Formula; Symmetry; Method; Average volume per atom [A^3/atom]; lab value
CrO2; Pbcn; r2SCAN+U; 9.4; CrO2 (P42/mnm): volume 9.50 Å³/atom (diffraction)
PtB; P63/mmc; r2SCAN; 11.0; volume 9.91 Å³/atom (diffraction)
CaZn2Si4As6; P3; r2SCAN; 24.4; -
Se5S; C2; r2SCAN; 29.0; -
BaAu2SnTe4; C222_1; r2SCAN; 35.0; -
CaInSe2; Fd-3m; r2SCAN+rVV10; 25.9; -
Lu4Sb3Se; Cmmm; r2SCAN; 26.6; -
Nb4As3Se; P-6m2; r2SCAN+rVV10; 17.5; -
HgCd2Zn2; R-3m; r2SCAN+rVV10; 18.9; -
Li2Pd3B; P4_132; r2SCAN; 12.9; volume 12.83 Å³/atom (diffraction)
RbBaTiNbO6; P4mm; r2SCAN+rVV10; 13.2; -
CaV2O6; Cmme; r2SCAN+U; 15.4; -
TlAgMn3Te4; Ima2; r2SCAN+rVV10; 31.1; -
Zn5Be4Fe3Si6O24; P1; r2SCAN+U; 11.2; -
Na3NdCl6; R3; r2SCAN+rVV10; 26.3; -
VO2; P2_1/c; r2SCAN; 9.7; VO2 (C2/m): volume 11.42 Å³/atom (diffraction)